Calculated properties

At the PBE level, MgCd2ZnTe4 in I-4, #82 shows an elastic stiffness coefficient c13 of 30.58 GPa, an elastic stiffness coefficient c33 of 49.57 GPa, an elastic stiffness coefficient c44 of 20.03 GPa, a Poisson's ratio (Voigt–Reuss–Hill average) of 0.323, a longitudinal sound speed in the polycrystalline material of 3.351 km/s and a transverse elastic wave velocity in the polycrystal of 1.714 km/s.
According to PBE+D3, Ag2PbAsI in P3m1, #156 has an elastic stiffness coefficient c13 of 25.65 GPa, an elastic stiffness coefficient c33 of 45.68 GPa, an elastic stiffness coefficient c44 of 3.81 GPa, a Poisson's ratio (Voigt–Reuss–Hill average) of 0.408, a longitudinal sound speed in the polycrystalline material of 2.411 km/s and a transverse elastic wave velocity in the polycrystal of 0.950 km/s.
At the LDA level, SnSiO4 in I-4m2 shows an elastic stiffness coefficient c13 of 154.3 GPa, an elastic stiffness coefficient c33 of 299.3 GPa, an elastic stiffness coefficient c44 of 65.87 GPa, a Poisson's ratio (Voigt–Reuss–Hill average) of 0.339, a longitudinal sound speed in the polycrystalline material of 7.463 km/s and a transverse elastic wave velocity in the polycrystal of 3.681 km/s.
At the PBE level, YLuO3 in P3m1, #156 shows an elastic stiffness coefficient c13 of 95.64 GPa, an elastic stiffness coefficient c33 of 180.3 GPa, an elastic stiffness coefficient c44 of 80.25 GPa, a Poisson's ratio (Voigt–Reuss–Hill average) of 0.374, a longitudinal sound speed in the polycrystalline material of 5.054 km/s and a transverse elastic wave velocity in the polycrystal of 2.270 km/s.
At the PBEsol+D3(BJ)-ATM level, In2GaAlS6 in P-6m2 shows an elastic stiffness coefficient c13 of 51.68 GPa, an elastic stiffness coefficient c33 of 162.9 GPa, an elastic stiffness coefficient c44 of 41.82 GPa, a Poisson's ratio (Voigt–Reuss–Hill average) of 0.346, a longitudinal sound speed in the polycrystalline material of 5.489 km/s and a transverse elastic wave velocity in the polycrystal of 2.663 km/s.
At the PBE+D3(BJ) level, Sb2STe2 in R3m shows an elastic stiffness coefficient c13 of 27.77 GPa, an elastic stiffness coefficient c33 of 50.11 GPa, an elastic stiffness coefficient c44 of 35.82 GPa and a Poisson's ratio (Voigt–Reuss–Hill average) of 0.247.
At the PBEsol level, CdMg3S3Se in P3m1 shows an elastic stiffness coefficient c13 of 40.20 GPa, an elastic stiffness coefficient c33 of 87.27 GPa, an elastic stiffness coefficient c44 of 15.01 GPa, a Poisson's ratio (Voigt–Reuss–Hill average) of 0.363, a longitudinal sound speed in the polycrystalline material of 5.027 km/s and a transverse elastic wave velocity in the polycrystal of 2.332 km/s.
According to PBE, PbFCl-type BaFCl has an elastic stiffness coefficient c13 of 32.30 GPa, an elastic stiffness coefficient c33 of 57.79 GPa, an elastic stiffness coefficient c44 of 18.11 GPa, a Poisson's ratio (Voigt–Reuss–Hill average) of 0.308, a longitudinal sound speed in the polycrystalline material of 3.829 km/s and a transverse elastic wave velocity in the polycrystal of 2.018 km/s. In the lab, it shows a C13 of 31.9 GPa (sound velocities), a C33 of 65.6 GPa (sound velocities) and a C44 of 20.4 GPa (sound velocities).
According to PBEsol, Al4PAs2Sb in P3m1 has an elastic stiffness coefficient c13 of 35.50 GPa, an elastic stiffness coefficient c33 of 142.1 GPa, an elastic stiffness coefficient c44 of 28.32 GPa, a Poisson's ratio (Voigt–Reuss–Hill average) of 0.279, a calculated Vickers hardness (empirical relation) of 5.396 GPa and a longitudinal sound speed in the polycrystalline material of 5.701 km/s.
At the r2SCAN level, YScAlN3 in P3m1, #156 shows an elastic stiffness coefficient c13 of 92.96 GPa, an elastic stiffness coefficient c33 of 449.2 GPa and an elastic stiffness coefficient c44 of 125.7 GPa.
According to PBE+D3, Li2Ag2SeTe in P4mm has an elastic stiffness coefficient c13 of 25.78 GPa, an elastic stiffness coefficient c33 of 48.48 GPa, an elastic stiffness coefficient c44 of 7.45 GPa, a Poisson's ratio (Voigt–Reuss–Hill average) of 0.344, a longitudinal sound speed in the polycrystalline material of 2.978 km/s and a transverse elastic wave velocity in the polycrystal of 1.451 km/s.
According to r2SCAN, NaReO4 in I41/a, #88 has an elastic stiffness coefficient c13 of 23.98 GPa, an elastic stiffness coefficient c33 of 56.59 GPa, an elastic stiffness coefficient c44 of 15.64 GPa, a Poisson's ratio (Voigt–Reuss–Hill average) of 0.288, a longitudinal sound speed in the polycrystalline material of 3.130 km/s and a transverse elastic wave velocity in the polycrystal of 1.709 km/s.
According to WC, Y2GaN3 in I4/mmm, #139 has an elastic stiffness coefficient c13 of 106.2 GPa, an elastic stiffness coefficient c33 of 293.6 GPa, an elastic stiffness coefficient c44 of 105.3 GPa, a Poisson's ratio (Voigt–Reuss–Hill average) of 0.229, a longitudinal sound speed in the polycrystalline material of 7.074 km/s and a transverse elastic wave velocity in the polycrystal of 4.194 km/s.
According to PBEsol, ScInN2 in R-3m, #166 has an elastic stiffness coefficient c13 of 102.3 GPa, an elastic stiffness coefficient c33 of 358.9 GPa and an elastic stiffness coefficient c44 of 86.00 GPa.
At the PBE level, FeMn2 in P-3m1, #164 (remark: doubtful) shows an elastic stiffness coefficient c13 of 152.8 GPa, an elastic stiffness coefficient c33 of 543.0 GPa, an elastic stiffness coefficient c44 of 122.1 GPa, a Poisson's ratio (Voigt–Reuss–Hill average) of 0.290, a longitudinal sound speed in the polycrystalline material of 7.334 km/s and a transverse elastic wave velocity in the polycrystal of 3.987 km/s.
According to PBE, Ge7Si3 in R3m has an elastic stiffness coefficient c13 of 27.22 GPa, an elastic stiffness coefficient c33 of 151.5 GPa and an elastic stiffness coefficient c44 of 46.26 GPa.
At the PBEsol level, CoAgAl in I4mm, #107 shows an elastic stiffness coefficient c13 of 126.1 GPa, an elastic stiffness coefficient c33 of 173.9 GPa, an elastic stiffness coefficient c44 of 87.21 GPa, a free-carrier plasma energy averaged over all directions of 4.577 eV, an unscreened plasma energy in the basal plane of 4.541 eV and a Drude plasma frequency for light polarized along c of 4.649 eV.
At the PBE+D3 level, Al2AsSb in P3m1, #156 shows an elastic stiffness coefficient c13 of 27.32 GPa, an elastic stiffness coefficient c33 of 130.5 GPa and an elastic stiffness coefficient c44 of 27.31 GPa.
According to PBE, Ga3ScO6 in R3, #146 (with the lattice vectors of Ga3AlO6) has an elastic stiffness coefficient c13 of 182.3 GPa, an elastic stiffness coefficient c33 of 351.7 GPa, an elastic stiffness coefficient c44 of 92.92 GPa, a Poisson's ratio (Voigt–Reuss–Hill average) of 0.340, a longitudinal sound speed in the polycrystalline material of 8.059 km/s and a transverse elastic wave velocity in the polycrystal of 3.971 km/s.
At the PBE+D3(BJ) level, Ba3Si2 in P43212, #96 shows an elastic stiffness coefficient c13 of 24.61 GPa, an elastic stiffness coefficient c33 of 62.72 GPa, an elastic stiffness coefficient c44 of 24.13 GPa, a Poisson's ratio (Voigt–Reuss–Hill average) of 0.281, a longitudinal sound speed in the polycrystalline material of 3.478 km/s and a transverse elastic wave velocity in the polycrystal of 1.919 km/s.
At the PBEsol level, Cs2InGaSe4 in I-42m, #121 shows an elastic stiffness coefficient c13 of 7.83 GPa, an elastic stiffness coefficient c33 of 82.45 GPa, an elastic stiffness coefficient c44 of 9.50 GPa, a Poisson's ratio (Voigt–Reuss–Hill average) of 0.278, a longitudinal sound speed in the polycrystalline material of 2.721 km/s and a transverse elastic wave velocity in the polycrystal of 1.510 km/s.
At the LDA level, ScSb3Se4Te2 in R3m shows an elastic stiffness coefficient c13 of 24.58 GPa, an elastic stiffness coefficient c33 of 51.89 GPa, an elastic stiffness coefficient c44 of 24.85 GPa and a Poisson's ratio (Voigt–Reuss–Hill average) of 0.249.
At the PBEsol level, ZnSiN2 in P3m1, #156 shows an elastic stiffness coefficient c13 of 90.84 GPa, an elastic stiffness coefficient c33 of 401.6 GPa, an elastic stiffness coefficient c44 of 73.00 GPa, a Poisson's ratio (Voigt–Reuss–Hill average) of 0.281, a longitudinal sound speed in the polycrystalline material of 8.006 km/s and a transverse elastic wave velocity in the polycrystal of 4.421 km/s.
At the LDA level, BaCa2Sb2 in P-3m1, #164 shows an elastic stiffness coefficient c13 of 24.93 GPa, an elastic stiffness coefficient c33 of 43.10 GPa and an elastic stiffness coefficient c44 of 26.38 GPa.
According to r2SCAN, TaRuCoAl in P4mm, #99 has an elastic stiffness coefficient c13 of 137.6 GPa, an elastic stiffness coefficient c33 of 408.4 GPa, an elastic stiffness coefficient c44 of 92.39 GPa, a Poisson's ratio (Voigt–Reuss–Hill average) of 0.303, a longitudinal sound speed in the polycrystalline material of 5.702 km/s and a transverse elastic wave velocity in the polycrystal of 3.032 km/s.
At the PBEsol level, TaN in P63mc shows an elastic stiffness coefficient c13 of 219.7 GPa, an elastic stiffness coefficient c33 of 555.8 GPa, an elastic stiffness coefficient c44 of 52.41 GPa, a Poisson's ratio (Voigt–Reuss–Hill average) of 0.377, a longitudinal sound speed in the polycrystalline material of 5.323 km/s and a transverse elastic wave velocity in the polycrystal of 2.364 km/s.
According to LDA, Zn3SeTe2 in I-4m2 has an elastic stiffness coefficient c13 of 48.41 GPa, an elastic stiffness coefficient c33 of 81.63 GPa, an elastic stiffness coefficient c44 of 35.58 GPa, a Poisson's ratio (Voigt–Reuss–Hill average) of 0.305, a longitudinal sound speed in the polycrystalline material of 4.063 km/s and a transverse elastic wave velocity in the polycrystal of 2.152 km/s.
According to PBE, LiNbO3-type MgSiO3 has an elastic stiffness coefficient c13 of 98.84 GPa, an elastic stiffness coefficient c33 of 359.8 GPa, an elastic stiffness coefficient c44 of 126.0 GPa, a Poisson's ratio (Voigt–Reuss–Hill average) of 0.235, a longitudinal sound speed in the polycrystalline material of 10.14 km/s and a transverse elastic wave velocity in the polycrystal of 5.968 km/s. Experimentally, MgSiO3 (enstatite, Pbca) has a Poisson's ratio of 0.22. Experimentally, MgSiO3 (perovskite, Pnma) has a longitudinal speed of sound of 10.94 km/s (298 K, isotropic average) and a transverse speed of sound of 6.7 km/s (isotropic aggregate value).
According to LDA, InGaAl2O6 in R3, #146 has an elastic stiffness coefficient c13 of 122.4 GPa, an elastic stiffness coefficient c33 of 356.3 GPa, an elastic stiffness coefficient c44 of 90.98 GPa, a Poisson's ratio (Voigt–Reuss–Hill average) of 0.291, a longitudinal sound speed in the polycrystalline material of 7.887 km/s and a transverse elastic wave velocity in the polycrystal of 4.278 km/s.
At the PBEsol level, HfZrN2 in P4/mmm shows an elastic stiffness coefficient c13 of 107.8 GPa, an elastic stiffness coefficient c33 of 611.6 GPa, an elastic stiffness coefficient c44 of 123.5 GPa, a Poisson's ratio (Voigt–Reuss–Hill average) of 0.253, a longitudinal sound speed in the polycrystalline material of 6.826 km/s and a transverse elastic wave velocity in the polycrystal of 3.927 km/s.
At the GFN1-xTB (tight binding) level, Cu3Cl2Br in I4/mmm shows an elastic stiffness coefficient c13 of 53.77 GPa, an elastic stiffness coefficient c33 of 126.5 GPa, an elastic stiffness coefficient c44 of 17.81 GPa, a Poisson's ratio (Voigt–Reuss–Hill average) of 0.359, a longitudinal sound speed in the polycrystalline material of 4.543 km/s and a transverse elastic wave velocity in the polycrystal of 2.128 km/s.
At the PBEsol level, Zr3Si3N8 in R3, #146 shows an elastic stiffness coefficient c13 of 87.48 GPa, an elastic stiffness coefficient c33 of 349.4 GPa, an elastic stiffness coefficient c44 of 66.69 GPa, a Poisson's ratio (Voigt–Reuss–Hill average) of 0.302, a longitudinal sound speed in the polycrystalline material of 7.313 km/s and a transverse elastic wave velocity in the polycrystal of 3.893 km/s.